Crystal  Symmetry  Case  Method  Result  measured
ilmenite (FeTiO<sub>3</sub>)  -  -  PET-OMATPES (a learned potential that was trained on r2SCAN), at its own relaxed structure and not DFT's  mean atomic volume 10.3 Å3/atom  volume = 10.53 Å³/atom (diffraction)
YNiC<sub>2</sub>  No. 38  -  revPBE+D3  a-axis lattice constant 3.528 Å; lattice parameter b 4.490 Å; c-axis lattice parameter 5.967 Å  a = 3.572, b = 4.507, c = 6.032 Å (single crystal, 320 K, single-crystal X-ray diffraction, on the paper's own axes)
orthorhombic SiSe<sub>2</sub>  No. 72  geometry: r2SCAN-rVV10  CAM-B3LYP  calculated band gap 5.43 eV  SiSe2 (phase not stated): band gap = 2.4 eV
defect chalcopyrite ZnIn<sub>2</sub>Te<sub>4</sub>  -  geometry: r2SCAN-rVV10  QSGW with the vertex  calculated direct gap E<sub>g</sub>^dir 2.00 eV  smallest direct gap = 1.87 eV (reflectivity)